In₂Al₂SnTe₄ (space group C2), temperature: 600, bands: hse06, carriers: electrons, doping: 19 by r²SCAN's bands fitted to HSE06's (with spin-orbit coupling) => band-gap energy of the bands employed, from HSE06 with spin-orbit coupling (SOC) 1.60 eV
BiIr₂Te₃ (space group P-3m1), (0001) surface by r²SCAN+rVV10 => E_surf 0.4 J/m2
NaMg2AlSe4 (space group Pmn21), (110) surface by r2SCAN meta-GGA => E_surf 0.4 J/m2
HfSBr (space group R3m) by r²SCAN+rVV10 (remark: the magnetic order is undecided) => net magnetic moment μ 0.3 μB per atom
Cd₄SnGe₂SiAs₈ (space group P1) by r²SCAN+rVV10 => ΔHf -0.2 eV/atom
bismuth arsenate (space group I4₁/amd) by r²SCAN, from the elastic constants => longitudinal elastic wave velocity of the polycrystalline aggregate 5.01 km s⁻¹, vt (polycrystal) 2.30 km s⁻¹, Debye temperature θD calculated from elastic constants 304 K
cesium magnesium fluoride (space group P6₃/mmc) by HSE06 hybrid DFT => calculated band gap Eg 8.7 eV
ZrNbCuSi2As2 (space group P4/nmm) by r2SCAN meta-GGA => B0 144 GPa
Zr₅ReOs₄ (space group C2/m) by phonons alone in r²SCAN, at 300 K => electron λ_mfp (300 K, r2SCAN) 56.1 nm
barium zinc fluoride (space group P2₁/c) by HSE06 hybrid DFT => calculated direct band gap 7.23 eV
AgCuHgGeTe₄ (space group I-4), temperature: 300, bands: hse06 by derived from Boltzmann transport at a constant relaxation time (r²SCAN's bands fitted to HSE06's, with spin-orbit coupling), and from Boltzmann transport with scattering in proportion to the density of states (r²SCAN's bands fitted to HSE06's, with spin-orbit coupling) => two-model consensus thermoelectric power at 300 K with no doping -105 μV/K
spinel zinc cobaltite by r²SCAN+U => calculated direct band gap 2.69 eV [experimental value: ZnCo2O4 (Fd-3m): band gap 1.3 eV (film, x-ray photoemission and absorption with optical spectroscopy)]
OsGaAl (space group Fdd2) by HSEsol => calculated direct band gap 1.72 eV, calculated Eg^SOC 1.13 eV, theoretical density 11.67 g/cm³, energy above the convex hull of competing phases 5 meV/atom
ZnIn₃AsS₄ (space group P1) by r²SCAN+rVV10 => average volume per atom 25 Å³/atom
Cu₂AlO₂ (space group P-3m1) by r2SCAN meta-GGA => photon-energy span of the hyperbolic band 0.43 eV, CIE 1976 a,b chroma 22, CIE L* 64, a* (CIE 1976 L*a*b*) 4, b* 22, smallest principal plasma frequency ħω_p 1.23 eV
HgIn (space group R-3m), (02-21) surface by r²SCAN+rVV10 => E_surf 0.6 J/m2